At the DFT (PBE) level, InAl2P2As (space group No. 156) shows a formation enthalpy of -0.45 eV/atom. At the r2SCAN meta-GGA level, NbMo3O8 (space group No. 65) (remark: doubtful: it includes the strain energy of another functional's geometry) shows a formation enthalpy of -2.24 eV/atom. At the DFT (PBE) level, B2 YCu shows an average volume per atom of 20.8 A^3/atom. Experimentally, unstrained VC (Fm-3m) has a volume of 9.14 Å³/atom (diffraction). At the PET-MAD-S 1.6 (machine-learned potential) level, rock salt VC (space group No. 225) (-1.6% biaxial strain in the (001) plane) shows an average volume per atom of 8.7 A^3/atom. As measured, W (Im-3m) has a shear modulus of 150 GPa (approximate), a Young's modulus of 407 GPa (bcc, 293 K), a C11 of 523.5 GPa (295 K, ultrasonic interferometry) and a C12 of 205.1 GPa (295 K, ultrasonic interferometry). According to DFT-LDA, W (space group Im-3m) has a D(E) averaged from about 0.2 eV below to about 0.2 eV above E_F of 0.475 states/eV per atom, an avg. Fermi velocity v_F of 8.444 10⁵ m/s, a polycrystalline shear modulus in the Voigt-Reuss-Hill approximation of 160.4 GPa, a VRH Young's modulus of 415.3 GPa, a C11 of 570.2 GPa and a C12 of 220.2 GPa. At the HSE06@PBE level, GaSBr (space group No. 59) (-2.4% uniaxial strain along [010]) shows a calculated minimum vertical band gap of 2.158 eV. According to DFT (PBEsol), a two-dimensional crystal of HfZrSe3Te has a work function Φ of 5.05 eV. At the DFT (PBEsol) level, GeSi2 (space group No. 8) (remark: doubtful: the gap is so narrow that the bands may be inverted) shows an orientationally averaged effective hole mass (harmonic average) of 0.241 mₑ. According to DFT (PBE), LiAgO (space group No. 160) (remark: doubtful: the result may have an error that comes from the set-up or the analysis) has a first-shell ⟨d⟩ at the Li site of 2.242 Å. In the lab, unstrained AlAs (zinc blende, F-43m) shows a highest zone-centre phonon of 363 cm⁻¹ (Raman). At the PBE+D3 level, wurtzite AlAs (space group P63mc) (on the lattice of GaAs) (remark: without LO-TO splitting) shows a maximum zone-center phonon frequency (no LO-TO splitting) of 352 cm^-1. According to PBE+SOC, a two-dimensional crystal of MoO3 (+1.5% biaxial strain in its plane) has an orientationally averaged effective hole mass (harmonic average) of 1.216 mₑ. At the PBE+rVV10L level, ordered SnS0.5Se1.5 (space group No. 164) (P-3m1 order with 25% unlike pairs) (remark: doubtful: it includes the strain energy of another functional's geometry) shows a relative energy vs. P3m1 ordering of 0.149 meV per atom. According to rVV10, GeSi3C3Sn (space group No. 156) has a D(E) averaged from about 0.2 eV below to about 0.2 eV above E_F of 0.214 states/eV per atom. According to r²SCAN+D3(BJ), ZnSnO2 (space group P4mm) has an orientationally averaged effective hole mass (harmonic average) of 0.997 mₑ. According to DFT (PBE), MnCoPt (space group No. 156) has a magnetic moment per atom of 1.79 μB/atom. According to MACE-MPA-0 (machine-learned potential), La2ScAlO6 (space group No. 225) has a bulk modulus of 179 GPa. At the GFN1-xTB (tight binding) level, Si2CGe (space group P3m1) (+0.5% biaxial strain in the (0001) plane) shows an average volume per atom of 16.7 A^3/atom. At the PET-MAD-S 1.6 (machine-learned potential) level, Au3In2 (space group No. 164) (-2.4% biaxial strain in the (0001) plane) shows an average volume per atom of 20.9 A^3/atom. According to DFT (PBEsol), 413 MAX phase Ti4AlN3 (+3% uniaxial strain along [0001], other dimensions held) has an elastic strain energy of 11.12 meV per atom and a uniaxial stress (tension positive) of 10.73 GPa. At the DFT (PBE) level, La3InSi (space group No. 221) shows a ν_VRH of 0.263, a longitudinal sound velocity v_l (polycrystalline) of 3.601 km/s, an isotropic aggregate V_S of 2.042 km/s and a Debye characteristic temperature from elastic data of 202.8 K. At the r2SCAN meta-GGA level, Ti3IrSi4 (space group No. 6) (+1% biaxial strain in the (001) plane) shows a maximum first-shell Ir–neighbour separation r_max of 2.676 Å and a strain perpendicular to the (001) plane of -1.134 %. According to DFT (PBEsol), Ta2MoVC4 (space group No. 166) (+1.5% biaxial strain in the (0001) plane) has an average volume per atom of 10.4 A^3/atom. According to TPSS, MoAl2 (space group No. 139) has a D(E) averaged from about 0.2 eV below to about 0.2 eV above E_F of 0.915 states/eV per atom and an avg. Fermi velocity v_F of 3.073 10⁵ m/s. At the r2SCAN meta-GGA level, RuCo3Ni (space group No. 160) shows a formation enthalpy of 0.11 eV/atom. In the lab, unstrained Sr3AlAs3 (Cmce) shows a volume of 28.48 Å³/atom (200 K, diffraction). According to r2SCAN meta-GGA, Sr3AlAs3 (space group No. 64) (-4.5% uniaxial strain along [100]) has an average volume per atom of 28.2 A^3/atom. At the DFT (PBEsol) level, Hf3W2N5 (space group No. 166) shows a formation enthalpy of -1.20 eV/atom. According to DFT (PBE), BaNiS2 (space group P4/nmm) has a D(E) averaged from about 0.2 eV below to about 0.2 eV above E_F of 0.491 states/eV per atom. At the PET-OMat-S (machine-learned potential) level, ordered Sn0.375Ge0.625 (space group No. 6) (at 1 GPa) shows an average volume per atom of 27.9 A^3/atom. Experiment gives unstrained AgAl (R-3m) a volume of 17.18 Å³/atom (diffraction). According to DFT-LDA, AgAl (space group No. 187) (-1.6% biaxial strain in the (0001) plane) has an average volume per atom of 15.5 A^3/atom. At the DFT-LDA level, Ga2AsBr (space group R3m) (-1% biaxial strain in the (0001) plane) shows an average volume per atom of 25.7 A^3/atom. According to rigid-ion Morse (force field), Mg4Zn3O7 (space group No. 8) (remark: without LO-TO splitting) has a maximum zone-center phonon frequency (no LO-TO splitting) of 683 cm^-1. At the r²SCAN0 level, SrHfSb2Te2 (space group P4mm) (-1.5% biaxial strain in the (100) plane) shows a calculated E_g of 0.00 eV.